Calculated properties

r²SCAN+D3(BJ)-ATM gives the strontium calcium titanium oxide SrCaTi2O6 (I-42m, no. 121) ((001)-plane biaxial strain: -2.4%) a min. optical phonon freq. at Γ (imag. as negative) of -92.18 cm^-1, a mean high-frequency relative permittivity of 5.632, a long-wavelength index of refraction (isotropic average) of 2.373 and an optical anisotropy Δn (ne − no) of -0.027.
PET-OMAD-S (machine-learned potential) gives Na3BrI2 (P4/mmm, no. 123) a min. optical phonon freq. at Γ (imag. as negative) of -40.35 cm^-1.
PET-MAD-S 1.6+D3(BJ) (machine-learned potential) gives Ta3SeI7 (P6_3mc, no. 186) (at p = 8 GPa) a min. optical phonon freq. at Γ (imag. as negative) of 32.62 cm^-1.
PBE gives the scandium indium yttrium nitride Sc2InYN4 (Cmmm, no. 65) a min. optical phonon freq. at Γ (imag. as negative) of 107.8 cm^-1.
PET-OMAD-S (machine-learned potential) predicts that Ga4PAs2Sb (Cm, no. 8) has a min. optical phonon freq. at Γ (imag. as negative) of 52.91 cm^-1.
SevenNet-l3i5 (machine-learned potential) gives CoPt2NiGe4 (Pm) a min. optical phonon freq. at Γ (imag. as negative) of 64.57 cm^-1.
r²SCAN+D3(BJ)-ATM predicts that rutile GeO2 (P42/mnm) (at 5 GPa) has a min. optical phonon freq. at Γ (imag. as negative) of 155.8 cm^-1, a mean high-frequency relative permittivity of 3.929 and a long-wavelength index of refraction (isotropic average) of 1.982. Measurements on GeO2 (P42/mnm) at ambient pressure find an electronic permittivity of 4.1 (in the basal plane). Measurements on GeO2 (tetragonal, rutile, P42/mnm) at ambient pressure find a refractive index of 2.05.
r2SCAN gives cubic perovskite PbSnO3 (Pm-3m) (at 9 GPa) a min. optical phonon freq. at Γ (imag. as negative) of -107.4 cm^-1.
SevenNet-0 (machine-learned potential) gives the magnesium phosphide Mg3P2 (P-3m1, no. 164) a min. optical phonon freq. at Γ (imag. as negative) of 100.5 cm^-1.
rVV10 gives TiPBr (P-6m2, no. 187) a min. optical phonon freq. at Γ (imag. as negative) of 11.80 cm^-1.
PBEsol gives GeSiC2 (R3m, no. 160) (using the SnSiC2 cell parameters) a min. optical phonon freq. at Γ (imag. as negative) of 201.4 cm^-1.
PET-MAD-S 1.6 (machine-learned potential) gives YInN2 (P4/mmm) a min. optical phonon freq. at Γ (imag. as negative) of 121.3 cm^-1.
PET-OMat-S (machine-learned potential) gives PbSnSSe (Pmm2) (-0.75% biaxial strain in the (001) plane) a min. optical phonon freq. at Γ (imag. as negative) of 19.90 cm^-1.
r2SCAN predicts that BaPd2Sb2 (P4/mmm) (on the lattice of BaPd2As2) has a min. optical phonon freq. at Γ (imag. as negative) of 65.25 cm^-1.
PBE gives the potassium lanthanum titanium oxide KLaTi2O6 (Amm2, no. 38) ([001] axis strained uniaxially by +1%) a min. optical phonon freq. at Γ (imag. as negative) of 64.81 cm^-1, a mean high-frequency relative permittivity of 5.988 and a long-wavelength index of refraction (isotropic average) of 2.447.
CHGNet 0.3.0+D3(BJ) (machine-learned potential) gives arsenolite (As2O3) (Fd-3m) a min. optical phonon freq. at Γ (imag. as negative) of -51.41 cm^-1.